{"compound": "ScRuZn5", "space_group": "P4/mmm", "system": "-2.4% biaxial strain in the (001) plane", "method": "GGA-PBEsol", "mean atomic volume [Å³/atom]": 16.1}
{"compound": "Cu2CdSiS4", "space_group": "Aem2", "method": "GGA-PBEsol", "theoretical band-gap energy [eV]": 0.00, "measured": "Cu2CdSiS4 (Pmn21): optical gap 2.52 eV (at an unstated temperature, by diffuse reflectance spectroscopy)"}
{"compound": "Mo2Ga3Si", "space_group": "Fdd2", "method": "GGA-PBEsol", "mean atomic volume [Å³/atom]": 16.7}
{"compound": "VPt2S4Te2", "space_group": "C2/m", "method": "LDA", "remark": "doubtful", "spin polarization around the Fermi energy [%]": 74.07}
{"compound": "dichromium boride (Cr2B)", "space_group": "I4/mcm", "system": "-1% strain applied along the [001] axis", "method": "r²SCAN", "mean atomic volume [Å³/atom]": 9.2, "measured": "unstrained Cr2B (I4/mcm): volume 9.67 Å³/atom (diffraction)"}
{"compound": "galena (lead monosulfide)", "method": "PET-MAD-S 1.6 (machine-learned potential)", "mean atomic volume [Å³/atom]": 26.8, "measured": "volume 25.86 Å³/atom (120 K, diffraction)"}
{"compound": "TaCoRh6", "space_group": "P4/mmm", "method": "mBEEF", "remark": "doubtful: it includes the strain energy of another functional's geometry", "formation energy per atom [eV per atom]": -0.30}
{"compound": "LiZrIrSn", "space_group": "P4/nmm", "method": "GGA-PBEsol", "average DOS within approximately ±0.4 eV of the Fermi level [states/eV per atom]": 0.540, "total energy with respect to the F-43m-ordered phase [meV atom⁻¹]": 342.3}
{"compound": "mercury chromite (HgCr2O4)", "space_group": "I41/amd", "system": "-3% equibiaxial strain in (100)", "method": "GGA-PBEsol", "mean atomic volume [Å³/atom]": 11.2, "measured": "unstrained HgCr2O4 (Fd-3m): volume 11.53 Å³/atom (293 K, diffraction)"}
{"compound": "ZnBi2", "space_group": "P-3m1", "system": "+1.8% [1-100]/[0001] shear strain", "method": "GGA-PBEsol", "remark": "doubtful: the cells may differ in a second way, such as a distortion that only some of them made, so their differences needn't come from the stated change", "average DOS within approximately ±0.2 eV of the Fermi level [states/eV per atom]": 0.487}
{"compound": "VNi3", "space_group": "R-3m", "method": "GGA-PBEsol", "ρ [g/cm3]": 8.735, "average distance from each atom to its closest neighbor [Å]": 2.457, "lattice parameter a [Å]": 4.926, "c lattice constant [Å]": 18.48, "average V-site bond length (12 nearest neighbors) [Å]": 2.483}
{"compound": "dialuminum triselenide (Al2Se3)", "space_group": "C2/c", "method": "PET-OMat-S (machine-learned potential)", "mean atomic volume [Å³/atom]": 21.8, "measured": "Al2Se3 (Cc): volume 24.63 Å³/atom (diffraction)"}